Computed values

rVV10 gives CuAs2O4 in P42/mbc, tetragonal an incompressibility of 36 GPa.
PET-MAD, Reuss's bound at 300 K, on a structure that the potential relaxed and DFT didn't predicts that bixbyite In2O3 in Ia-3, cubic has an incompressibility of 157 GPa. Experiment gives it a bulk modulus of 194.24 GPa (cubic).
DFT-r2SCAN predicts that schreibersite (Fe3P) has an incompressibility of 179 GPa. In experiments on it, the bulk modulus is 162.4 GPa (tetragonal schreibersite-type, 300 K, single-crystal and powder XRD in diamond anvil cell).
AM05 gives BaMgF4 in Cmc21 an incompressibility of 58 GPa. In experiments on it, the bulk modulus is 60.65 GPa (orthorhombic, 293 K, adiabatic, Hill average of single-crystal constants, ultrasonic pulse).
DFT-HSE06 predicts that rocksalt LiCl in Fm-3m, cubic has an incompressibility of 34 GPa. As measured, it has a bulk modulus of 29.8 GPa (rocksalt, 293 K).
r2SCAN, Reuss's bound at 300 K gives Ba2YCu4O8 in Cmmm an incompressibility of 103 GPa. When it is measured, the bulk modulus is 112 GPa (powder, fitted with B' = 8, high-pressure X-ray diffraction).
vdW-DF-cx gives LiI in Fm-3m an incompressibility of 23 GPa. In experiments on it, the bulk modulus is 17.1 GPa (NaCl structure, 298 K, adiabatic).
DFT-r2SCAN gives cubic Mg2Ge an incompressibility of 56 GPa. In experiments on Mg2Ge (Fm-3m), the bulk modulus is 54.6 GPa (Voigt average from measured stiffnesses).
HSE06+D3 gives SnTi2C MAX phase in P63/mmc, hexagonal an incompressibility of 169 GPa. As measured, it has a bulk modulus of 152 GPa (211 MAX phase, hexagonal, powder, 300 K, high-pressure synchrotron XRD in DAC).
r2SCAN+rVV10 predicts that cubic CsPbCl3 in Pm-3m has an incompressibility of 27 GPa. As measured, it has a bulk modulus of 20.5 GPa (cubic perovskite, single crystal, 323 K, adiabatic, Hill average from single-crystal elastic constants, ultrasonic pulse).
HSEsol predicts that pyrite-type RuO2 has an incompressibility of 322 GPa. Experiment gives it a bulk modulus of 399 GPa (cubic Pa-3).
BEEF-vdW predicts that CoPt3 in Pm-3m has an incompressibility of 205 GPa.
vdW-DF3-opt2, Reuss's bound, as under hydrostatic pressure gives β-GaS an incompressibility of 30 GPa. In the lab, it shows a bulk modulus of 37 GPa.
rVV10 predicts that rocksalt YSb in Fm-3m, cubic has an incompressibility of 60 GPa. When it is measured, the bulk modulus is 58 GPa (synchrotron powder X-ray diffraction under pressure).
r2SCAN, Reuss's bound at 300 K gives epsilon-FeSi in P213 an incompressibility of 184 GPa. As measured, it has a bulk modulus of 173 GPa (B20, ultrasonic spectroscopy).
DFT (LDA) gives Ti2GeC MAX phase in P63/mmc an incompressibility of 179 GPa. In experiments on it, the bulk modulus is 211 GPa (MAX phase).
RPBE predicts that K2SO4 in Pnma, orthorhombic has an incompressibility of 17 GPa.
AM05 gives Be4B in P4/nmm an incompressibility of 141 GPa. In experiments on Be4B (P4/nmm), the bulk modulus is 123 GPa (298 K, adiabatic).
rVV10 predicts that LaFe4Sb12 in Im-3 has an incompressibility of 80 GPa. Experimentally, it has a bulk modulus of 89 GPa (skutterudite, 298 K, 99% dense).
PBE+D3 predicts that alpha-B6O has an incompressibility of 234 GPa. As measured, B6O (R-3m) has a bulk modulus of 230 GPa (polycrystal).
BEEF-vdW, Reuss's bound, as under hydrostatic pressure gives monoclinic CaSi2O5 an incompressibility of 154 GPa. In the lab, it shows a bulk modulus of 178.2 GPa (titanite A2/a, isothermal, A2/a phase stable above about 0.2 GPa, K' fixed at 4, high-pressure X-ray diffraction).
DFT (LDA) gives Al2Be3Si6O18 beryl an incompressibility of 186 GPa. When Al2Be3Si6O18 (P6/mcc) is measured, the bulk modulus is 181 GPa (beryl, 298 K, adiabatic, isotropic average).
revPBE predicts that ZnBi2B2O7 in Pba2, orthorhombic has an incompressibility of 76 GPa.
DFT-r2SCAN predicts that zinc-blende CdSe in F-43m has an incompressibility of 51 GPa. As measured, CdSe (P63mc) has a bulk modulus of 55 GPa.
r2SCANh predicts that bismuthinite (Bi2S3) in Pnma, orthorhombic has an incompressibility of 28 GPa. Measurements on it find a bulk modulus of 36.6 GPa (pressure-volume equation of state).
vdW-DF-cx predicts that Cr2GaC in P63/mmc has an incompressibility of 186 GPa. In experiments on it, the bulk modulus is 188 GPa (MAX phase).
r2SCAN0 gives hexagonal CrH an incompressibility of 91 GPa. Measurements on CrH (P63/mmc) find a bulk modulus of 248 GPa (298 K, DAC XRD compression).
r2SCAN+D4 predicts that AlB2-type ScB2 has an incompressibility of 201 GPa. As measured, ScB2 (P6/mmm) has a bulk modulus of 196 GPa (powder, high-pressure X-ray diffraction).
r2SCAN+D3 gives HgTe in F-43m an incompressibility of 42 GPa. Experiment gives it a bulk modulus of 43 GPa (zincblende).
PBE0 predicts that BaV2O6·H2O in P212121, orthorhombic has an incompressibility of 29 GPa.
DFT-HSE06 gives AlNb2C MAX phase in P63/mmc, hexagonal an incompressibility of 184 GPa. When it is measured, the bulk modulus is 209 GPa (MAX phase).
DFT-r2SCAN gives spinel-type K2CdC4N4 an incompressibility of 17 GPa.